Computed values

Q: What does DFT-PBEsol give for cubic SrSnO3 (Pm-3m)?
A: The bulk modulus B is 157 GPa.

Q: What does DFT (r2SCAN) give for a neutral Ge-on-Si antisite (site 1 of 2) in GeSi5N8 (I-4) (56-atom cell)?
A: The calculated largest spacing between adjacent energy levels near the Fermi level is 4.281 eV and the calculated HOMO-LUMO gap is 4.281 eV.

Q: What does PW91 give for a thin film exposing the (110) face of MoNiSi (about 10 Å thick (on the ordered crystal's own axes))?
A: The magnetization M is 0.28 μ_B/atom.

Task: estimate the DFT (LDA) result for the (100) surface of IrO2 (P42/mnm) (6.8 Å film).
Answer: electronic density of states near the Fermi level (within about 0.2 eV) 0.720 states/eV per atom

Task: estimate the PET-OMat-S (machine-learned potential) result for orthorhombic Pd3PtS4 (Fmmm).
Answer: polycrystalline transverse sound velocity 1.853 km/s and elastic Debye temperature θ_D 232.7 K

Task: estimate the DFT (LDA) result for a neutral vacancy on the P sublattice in trigonal InAl2N2P (P3m1) (24-atom cell).
Answer: electronic density of states near the Fermi level (within about 0.4 eV) 0.127 states/eV per atom

Task: estimate the DFT-PBEsol result for monoclinic AuLiTe4 (P2/c).
Answer: separation of the closest pair of atoms 2.663 angstrom

Q: What does PBE+D3(BJ) give for Bi incorporated on the Sn sublattice in trigonal SnGeSe4 (P-3m1) (1 in 4)?
A: The electronic density of states near the Fermi level (within about 0.4 eV) is 0.354 states/eV per atom.

Task: estimate the DFT (LDA) result for a thin film exposing the (001) face of TiSi2 (about 8 Å thick, with Zr for the outermost Ti).
Answer: electronic density of states near the Fermi level (within about 0.2 eV) 0.537 states/eV per atom

Task: estimate the hybrid DFT (HSE06) result for a neutral vacancy on the Cd sublattice in rhombohedral CdCl2 (R-3m) (48-atom cell).
Answer: calculated largest spacing between adjacent energy levels near the Fermi level 4.316 eV, calculated HOMO-LUMO gap 0.137 eV, total magnetic moment per cell 2 μB and highest spin magnetic moment among all atomic sites 0.217 μB
Measurements on undoped CdCl2 (R-3m) find a band gap of 6.4 eV (single crystal, near-normal-incidence reflectance).

Q: What does DFT (LDA) give for a neutral Si-on-Sn antisite in orthorhombic SnSi3CGe3 (Pmm2) (32-atom cell, from the pure elements) (remark: doubtful: it includes the strain energy of another functional's geometry)?
A: The E_form is -0.27 eV.

Q: What does DFT-PBEsol give for the rhombohedral FeNiAs4(11-20) surface (R-3m) (6.1 Å film) (remark: doubtful)?
A: The average nearest-neighbor distance is 2.370 angstrom, the z_max − z_min of the slab's atomic positions is 4.103 angstrom and the separation of the closest pair of atoms is 2.280 angstrom.

Q: What does DFT-PBEsol give for Ba incorporated on the K sublattice in cubic K2TaNbO6 (Fm-3m) (1 in 8) (remark: doubtful: two programs disagree under PBEsol)?
A: The substitution energy E_sub is -2.48 eV.

Task: estimate the DFT-PBEsol result for the NiAs-type SnCu(11-20) surface (8.2 Å film).
Answer: vacuum work function 4.57 eV

Q: What does DFT-PBEsol give for PdSeS (Pca21) (remark: doubtful)?
A: The c lattice constant is 7.441 angstrom.

Task: estimate the DFT-PBE result for a thin film exposing the (001) face of AuCu5 (about 13 Å thick ({111} on the underlying cubic axes), with Ni for the outermost Cu).
Answer: average nearest-neighbor distance 2.555 angstrom, vertical height h between the lowest and highest atoms 10.65 angstrom and shortest interatomic distance between a substituted site and the remainder of the film 2.564 angstrom